SnZrSi2O7 (C2) by AM05 -> calculated band gap 3.2 eV
Na2Ca2PAs (No. 99) by MS2 -> calculated band gap 1.6 eV
Cs4RbCuO2Te (No. 123), strained +2.25% in shear between [110] and [001] by HSE06 -> calculated band gap 2.0 eV
LaLuO3 (P-6m2) by HSE06 -> calculated band gap 3.2 eV [lab value: LaLuO3 (Pnma): optical gap = 5.6 eV (at an unstated temperature, on a single crystal)]
ordered In0.2Al0.8P (No. 44) by HSE06 -> calculated band gap 2.1 eV
In5AlP4Sb2 (P3m1), -1.5% uniaxial strain along [1-100] by r²SCAN -> calculated band gap 0.0 eV
PbGe8Si3 (No. 156) by WC -> calculated band gap 0.0 eV
AlB2-type zirconium diboride, -0.8% axial strain in the [1-100] direction by PBEsol -> calculated band gap 0.0 eV
alpha-cristobalite silica (No. 92), +3% uniaxial deformation along [001], cell otherwise fixed by HSEsol -> calculated band gap 7.4 eV [lab value: unstrained SiO2 (amorphous): band gap = 8.8 eV (photoconductivity threshold taken as the gap)]
Zn3CdC4N8 (No. 166) by AM05 -> calculated band gap 2.1 eV
ilmenite CdSnO3 (R-3) by r²SCAN+rVV10 -> calculated band gap 1.8 eV [lab value: band gap = 3.07 eV (ilmenite)]
gallium nitride (GaN) (No. 136) by HSE06 -> calculated band gap 3.2 eV [lab value: GaN (wurtzite, P63mc): band gap = 3.44 eV (300 K)]